Simulation summary

Formula, Space group, System, Theory, Remark, Largest spin moment on one atom [μB], experimental value
PuCl3(0001) slab, P63/m, 8.3 Å thick, r2SCAN, -, 4.732, -
β-NaFeO2-type MgSiN2, -, "Y dopant on a Mg site (YMg), 1 out of 8", PBEsol, "doubtful: differences from other cells or methods may come from unequal k-meshes, smearings or other settings", 0.192, -
La3Ti2N6, -, "(101) surface slab, ≈8-Å-thick layer with the outermost Ti substituted by Cr, indices in the ordered crystal's lattice basis", HISS, -, 1.600, -
VSn3SSe7, Pm, "nanosheet, 1-layer", r²SCAN+D3(BJ), -, 1.229, -
BaIrSbO6(11-20) slab, P312, 5.3 Å thick, BLYP, -, 0.000, -
MnPt3O6, Cmmm, -, r2SCAN, not the ground state, 4.398, -
CdVO3(100) slab, Pnma, 14.3 Å thick, r2SCAN, -, 0.787, -
EuH2(010) slab, Pnma, 7.3 Å thick, r2SCAN, -, 6.586, -
LiH3NI, P21, "neutral H vacancy (VH) (site 1 of 3), 24-atom simulation cell", LDA, "doubtful: differences from other cells or methods may come from unequal k-meshes, smearings or other settings", 0.735, -
ThCr2Si2-type NpFe2Ge2(100) slab, -, 4.0 Å thick, PBEsol, doubtful: the result may have an error that comes from the set-up or the analysis, 1.247, -
Co5Pd2(100) slab, C2/m, 8.4 Å thick, HSE06, "doubtful: the cells may be in different spin or electronic states, so their differences needn't come from the stated change", 2.328, -
Cs2LiFeCl6, -, "(110) surface slab, about 14 Å thick, with fluorine in place of the outermost chlorine", HISS, -, 4.237, -
Ca2Ga2O5, Ima2, "C dopant on an O site (CO) (4-fold site), 1 out of 20", HSE06, doubtful: two programs disagree under PBEsol, 1.099, -
VPt3S3Se5, Cm, "nanosheet, 1-layer", PBEsol, -, 1.364, -
Cs2IrClBr5(100) slab, I4mm, 7.4 Å thick, HSE06, -, 0.672, -
HNiOF, R3m, "Pd dopant on a Ni site (PdNi), 1 out of 7", PBEsol, -, 1.584, -
Rb2MnCu2Te4, -, "(110) surface slab, ≈8-Å-thick layer with the outermost Te substituted by Se, indices in the ordered crystal's lattice basis", HSE06, -, 3.819, -
VSb3Se8, R-3m, "nanosheet, 2-layer", r2SCAN, -, 1.819, -
RbLiCl2, Cmcm, "neutral Rb vacancy (VRb), 48-atom simulation cell", r²SCAN+D3(BJ), -, 0.101, -
CuZnF5, C2/c, -, vdW-DF2, "not the ground state; doubtful: the moment doesn't fit the electron count, so bands are partly filled on this k-mesh", 0.867, -
CsCrTe2, C2/m, -, rMS-RPBEl, -, 3.323, -
La2FeO4, I4/mmm, -, HSE06, "doubtful: the run may have ended in a false, metastable or unconverged electronic or spin state", 1.874, -
CuTi2O5, C2/c, -, HLE16, -, 0.433, -
monoclinic wolframite-type CuWO4, P2/c, -, r²SCAN+rVV10, not the ground state, 0.708, "CuWO4 (triclinic cuproscheelite, P-1): ordered moment = 0.67 μB (for Cu)"